Li2WO4 (I41/amd): calculated and measured properties

Volume: calculated: r2SCAN 10.65 Å³/atom | measured: 10.73 Å³/atom (diffraction)